## HfIr₃ (space group Pm-3m)
AM05 results
volume: 15 Å³ per atom
measured: volume 15.23 Å³/atom (diffraction)

## Rb2TeBr4 (space group I4/mmm)
DD-PBE0 results
calculated band gap: 4.1 eV

## VPtGa (space group F-43m)
DFT-PBEsol results
remark: doubtful: the gap is so narrow that the bands may be inverted
electron effective mass: 0.15 electron masses

## CoPt₈ (space group I4/mmm), under 15 GPa pressure
DFT-PBEsol results
lowest optical phonon at the zone centre (negative if imaginary): 104.1 cm⁻¹

## AlYZn4 (space group P6/mmm)
DFT (r2SCAN) results
resistivity times mean free path, ρλ (along c): 14.23 10⁻¹⁶ Ω m²

## Cs₂MoOCl₅ (space group I4mm)
SCAN0 results
largest spin moment on one atom: 0.918 μB

## Sr₂OIBr (space group Ima2)
DFT (LDA) results
remark: doubtful: it includes the strain energy of another functional's geometry
formation energy: -2.6 eV per atom

## SrScCuTe₃ (space group Cmcm)
DFT-PBEsol results
remark: doubtful: the gap is so narrow that the bands may be crossed or inverted
calculated smallest direct gap: 0.387 eV